Computed values

Q: What does DFT-r2SCAN give for orthorhombic Y6RhZn5 in Cmmm, No. 65?
A: The lattice parameter along the a axis is 4.994 Å, the length of lattice vector b is 14.97 Å, the length of lattice vector c is 7.085 Å, the mass density is 6.038 g/cm³, the average distance from each atom to its closest neighbor is 3.021 Å and the minimum atomic pair distance r_min is 2.993 Å.

Q: What does DFT-r2SCAN give for a Bi substitutional on As (site 6 of 7) in triclinic Ga5Al3PAs7 in P1, No. 1 (1-in-14 replacement)?
A: The lattice parameter along the a axis is 4.024 Å, the length of lattice vector b is 8.979 Å, the length of lattice vector c is 10.64 Å, the mean dopant-site bond length (CN = 4) is 2.644 Å and the change in average atomic volume is 2.201 %.

Q: What does DFT-PBEsol give for 3R-CuGaO2?
A: The lattice parameter along the a axis is 2.969 Å, the length of lattice vector c is 17.13 Å, the mass density is 6.295 g/cm³, the average distance from each atom to its closest neighbor is 1.880 Å and the O–neighbour distance averaged over the 4 closest atoms is 1.954 Å.
Experimentally, CuGaO2 (R-3m) has a = 2.98, c = 17.1 Å (delafossite) and a density of 6.034 g/cm³ (X-ray).

Task: estimate the DFT-HSE06 result for trigonal Hf2CN4 in P-3m1, No. 164.
Answer: lattice parameter along the a axis 3.521 Å, length of lattice vector c 8.023 Å, mass density 8.194 g/cm³, average distance from each atom to its closest neighbor 1.715 Å and minimum atomic pair distance r_min 1.221 Å

Task: estimate the DFT-r2SCAN result for rhombohedral Ba4As in R-3m, No. 166.
Answer: lattice parameter along the a axis 9.285 Å and length of lattice vector c 11.37 Å

Task: estimate the DFT-PBEsol result for monoclinic RhCo3Ni2Al6 in C2/m, No. 12.
Answer: lattice parameter along the a axis 8.146 Å, length of lattice vector b 5.702 Å, length of lattice vector c 6.417 Å, mass density 6.554 g/cm³, average distance from each atom to its closest neighbor 2.463 Å and conventional unit cell angle β 108.1 degrees

Task: estimate the DFT-r2SCAN result for a Pd substitutional on Zr (8-fold site) in Mn5Si3-type Zr5Si3 in P63/mcm, No. 193 (1-in-20 replacement).
Answer: lattice parameter along the a axis 7.966 Å, length of lattice vector c 5.550 Å, mean dopant-site bond length (CN = 8) 2.799 Å and change in average atomic volume -1.145 %

Q: What does DFT-HSE06 give for ZrGeO4 in I41/amd?
A: The lattice parameter along the a axis is 6.701 Å and the length of lattice vector c is 6.257 Å.
Experimentally, it has a = 6.694, c = 6.265 Å (powder, X-ray diffraction).

Task: estimate the DFT-r2SCAN result for Ag substituting for Nb in rhombohedral KNbO3 in R3m (1 in 7).
Answer: lattice parameter along the a axis 5.649 Å, length of lattice vector c 6.921 Å, mean dopant-site bond length (CN = 6) 2.025 Å and change in average atomic volume -2.013 %

Task: estimate the DFT-PBEsol result for a thin (11-20)-oriented layer of La2NiCuO6 (~11 Å thick).
Answer: lattice parameter along the a axis 5.351 Å, length of lattice vector b 7.632 Å, average distance from each atom to its closest neighbor 1.971 Å and distance between the outermost atomic planes 10.13 Å

Task: estimate the DFT-r2SCAN result for Ga3As2Sb in P31m.
Answer: lattice parameter along the a axis 7.109 Å and length of lattice vector c 6.767 Å

Task: estimate the DFT-r2SCAN result for monoclinic Ge5Si2C in Cm, No. 8.
Answer: lattice parameter along the a axis 12.52 Å, length of lattice vector b 3.778 Å and length of lattice vector c 6.568 Å

Q: What does DFT-r2SCAN give for Si substituting for P in In2Ga2PAs3 in C2 (1 in 4)?
A: The lattice parameter along the a axis is 13.04 Å, the length of lattice vector b is 5.841 Å, the length of lattice vector c is 5.838 Å, the mean dopant-site bond length (CN = 4) is 2.483 Å and the change in average atomic volume is 0.496 %.

Q: What does DFT-r2SCAN give for a Ca substitutional on In in 3R-CuInO2 (1-in-7 replacement)?
A: The lattice parameter along the a axis is 3.324 Å, the length of lattice vector c is 17.36 Å, the mean dopant-site bond length (CN = 6) is 2.324 Å and the change in average atomic volume is 1.252 %.

Task: estimate the DFT-r2SCAN result for a vanadium substitutional on W in hexagonal WRh3 in P63/mmc, No. 194 (1-in-6 replacement).
Answer: lattice parameter along the a axis 5.453 Å, length of lattice vector c 4.331 Å, mean dopant-site bond length (CN = 12) 2.695 Å and change in average atomic volume -0.684 %

Task: estimate the DFT-r2SCAN result for a Se substitutional on P (site 5 of 8) in trigonal GaAlP2 in P3m1, No. 156 (1-in-24 replacement).
Answer: lattice parameter along the a axis 3.870 Å, length of lattice vector c 25.38 Å, mean dopant-site bond length (CN = 4) 2.533 Å and change in average atomic volume 0.779 %